Computed values

According to PET-OMat-S (machine-learned potential), Cs2SnBrCl5 (I4mm) has a volume per atom of 35.5 Å^3/atom.
At the LDA level, GeSiC (P3m1) shows a density of states N(E) averaged over approximately EF ± 0.2 eV of 0.185 states/eV per atom.
At the PBE level, the Vac_Sb[0] defect in Ga₆P₃Sb₂As (P1) (48-atom cell, μi = μi(pure element)) (remark: doubtful: it relaxed to a cell whose proportions differ from the given one's by over 8%) shows an E_form of 2.03 eV.
According to PBEsol, the (111) surface of cubic diamond (C) (16.5-Å-thick slab passivated with hydrogen) (remark: doubtful: it includes the strain energy of another functional's geometry) has a surface energy γ relative to the bulk crystal and gas-phase H₂ of -0.940 J/m^2.
At the PBEsol level, the Vac_Ca[0] defect in CaLi₂ (Fd-3m) (supercell of 24 atoms) shows a density of states N(E) averaged over approximately EF ± 0.4 eV of 0.720 states/eV per atom.
According to PBEsol, GeSiO₄ (C2) has an E_form of -2.14 eV atom⁻¹.
At the PBEsol level, AlCo₂Nb (P4/mmm) shows an E_form of -0.38 eV atom⁻¹.
According to LDA, the Oᵢ[0] defect in Ge₅Si₂ (P-1) (28-atom supercell, Ge-rich conditions) (remark: doubtful: it includes the strain energy of another functional's geometry) has an E_form of -2.64 eV.
According to optB86b-vdW, a neutral Y-on-Nb antisite in fergusonite YNbO4 (C2/c) (24-atom cell) has a total spin magnetic moment of the cell of 2 μB and a maximum site-projected spin moment of 0.434 μB.
At the PBE level, the (001) surface of MnP-type NiSi (Pnma) (8.4 Å slab) shows a density of states N(E) averaged over approximately EF ± 0.2 eV of 0.477 states/eV per atom.
At the PBEsol level, cubic GaSb (remark: doubtful) shows an elastic stiffness c11 of 70.17 GPa and an elastic stiffness c12 of 31.16 GPa. In experiments on it, the C11 is 88.34 GPa (single crystal, 300 K) and the C12 is 40.3 GPa (at 298 K, from ultrasonic wave velocities).
At the r²SCAN level, the (110) surface of Heusler VMn2Al (Fm-3m) (8.1 Å film) (remark: doubtful) shows a work function φ of 4.87 eV.
At the PBEsol level, the (110) surface of chalcopyrite GaAgS₂ (4.0 Å slab) shows a specific surface energy of 0.37 J/m^2.
At the PBEsol level, the (100) surface of VMoNi4 (C2/m) (8.4 Å film) (remark: doubtful: it includes the strain energy of another functional's geometry) shows a specific surface energy of 2.60 J/m^2.
According to rigid-ion Morse (force field), alpha-quartz GeO₂ (P3₁21) has a volume per atom of 16.6 Å^3/atom. Measurements on it find a volume of 13.54 Å³/atom (298 K, diffraction).
At the PBE level, a neutral Li vacancy in rock-salt LiBr (Fm-3m) (54-atom cell, Li-rich) shows an E_form of 3.98 eV.
At the PET-OMat-S (machine-learned potential) level, GaRhLi₂ (F-43m) shows an E_form of -0.48 eV atom⁻¹.
According to SevenNet-l3i5+D3(BJ) (machine-learned potential), Na3As-type Li₃P has an E_form of -0.77 eV atom⁻¹.
At the vdW-DF-C09 level, the (110) surface of In₂Sc₃N₅ (I4/mmm) (4.5 Å slab) (remark: doubtful: it includes the strain energy of another functional's geometry) shows a specific surface energy of 1.34 J/m^2.
At the revTPSS level, a sheet of Janus SnSSe (P3m1) (1 layer) (remark: doubtful) shows an electron affinity of 5.07 eV.
According to PBE+D3(BJ), the (11-20) surface of CuPt-ordered In₂PAs (6.3 Å slab) has an electron affinity of 4.45 eV.
At the PBE level, the Vac_Ga[0] defect (site 1 of 2) in Al₃Ga₂InN₆ (P3m1) (supercell of 48 atoms) (remark: doubtful: the moment doesn't fit the electron count, so bands are partly filled on this k-mesh) shows a total spin magnetic moment of the cell of 2.772 μB and a maximum site-projected spin moment of 0.462 μB.
At the r²SCAN level, the (001) surface of SnMnCu₂ (Cmcm) (4.3 Å slab) (remark: doubtful: it includes the strain energy of another functional's geometry) shows a specific surface energy of 0.87 J/m^2.
At the PBEsol level, the (11-20) surface of Mg₅S₄Se (R3m) (6.0 Å slab) shows a specific surface energy of 0.62 J/m^2.
According to SCAN, the (0001) surface of β-Ge₃N₄ (P6₃/m) (6.2 Å slab) has an electron affinity of 5.02 eV.
At the PET-OMAD-S (machine-learned potential) level, GaAl4Sb5 (Imm2) shows a volume per atom of 29.0 Å^3/atom.
At the MACE-MPA-0 (machine-learned potential) level, the Al_Ge defect (site 1 of 12) in Ge₆Si (P1) (1 in every 24 substituted) shows a substitutional energy of 0.26 eV.
At the rev-vdW-DF2 level, a sheet of CrPt3Se8 (P2/m) (1 layer) shows a density of states N(E) averaged over approximately EF ± 0.2 eV of 0.479 states/eV per atom, a spin polarisation of the electronic states near the Fermi level of 45.80 % and a maximum site-projected spin moment of 2.725 μB.
According to HSEsol, the (11-20) surface of BeNaAs (P6₃/mmc) (5.7 Å slab) has a calculated E_gap of 1.93 eV.
According to PBE+D3(BJ), HfSn2S5Se (Cm) has a calculated E_gap of 0.39 eV.
According to PBE, the Ge_B defect in a sheet of BAs (1 in every 16 substituted) has a total spin magnetic moment of the cell of 1 μB and a maximum site-projected spin moment of 0.060 μB.
At the LDA level, the Pb_In defect in GaInSb₂ (P3m1) (1 in every 9 substituted) (remark: doubtful) shows a substitutional energy of 0.73 eV.